Computed values

## VMoN2 [P3m1]
SevenNet-l3i5 (machine-learned potential) results
volume: 10 Å³/atom

## YBi2O4Cl [P4/mmm], +0.75% uniaxial strain along [001]
GGA-PBEsol results
hole mass (harmonic mean over directions): 0.866 m_e
energy relative to the unstrained cell: 0.252 meV/atom
uniaxial stress, positive in tension: 0.638 GPa

## Na4RuIrO6 [C2], at 2 GPa
vdW-DF-cx results
magnetic moment: 0.2 μB/atom

## FeRu [Pm-3m], +1% biaxial strain in the (001) plane
r²SCAN results
theoretical band gap: 0.0 eV

## In3Ag5O4 [Cm], at 5 GPa
GGA-PBEsol results
lattice constant a: 6.193 Å
lattice constant b: 6.327 Å
lattice constant c: 10.64 Å
density: 7.674 g/cm³
mean distance to the nearest neighbour: 2.066 Å
shortest distance from Ag to its first shell of neighbours: 2.005 Å

## LN [P2_1/c], +3% uniaxial strain along [010]
GGA-PBEsol results
volume: 12 Å³/atom
measured: unstrained LiNbO3 (R3c): volume 10.62 Å³/atom (293 K, diffraction)

## Hg4Zn2Se3Te3 [Pm], +3% biaxial strain in the (100) plane, other dimensions held
GGA-PBEsol results
energy relative to the unstrained cell: 16.60 meV/atom
mean in-plane stress, positive in tension: 2.886 GPa

## wurtzite CdSe [P63mc]
r2SCAN+D3(BJ) results
bulk modulus: 54 GPa
measured: bulk modulus 53.7 GPa (wurtzite)

## CsCl-type CuPd, -2% biaxial strain in the (001) plane
MEAM (force field) results
remark: without LO-TO splitting
highest zone-center phonon: 183 cm-1

## AgAu3InBi [P-6m2]
GGA-PBEsol results
theoretical band gap: 0.0 eV

## InPbSi [P6_3/mmc], at 1.5 GPa
GGA-PBEsol results
volume: 23 Å³/atom

## Li3Al2 [R-3m]
GGA-PBE results
volume: 16 Å³/atom

## In4P3As [Amm2], +2% uniaxial strain along [001], other dimensions held
HSE06@PBE results
theoretical band gap: 0.9 eV

## InGa2Al2P5 [R3m], +3% biaxial strain in the (11-20) plane
GGA-PBE results
volume: 23 Å³/atom

## Ge5Si7 [P3m1]
r²SCAN results
elastic constant C33: 208.8 GPa
elastic constant C44: 50.49 GPa
Poisson's ratio (Hill average): 0.204
Vickers hardness (empirical estimate): 9.637 GPa
longitudinal speed of sound in a polycrystal: 6.845 km/s
transverse speed of sound in a polycrystal: 4.176 km/s

## Sc2PCl2I, isolated sheet
GGA-PBEsol results
theoretical band gap: 0.9 eV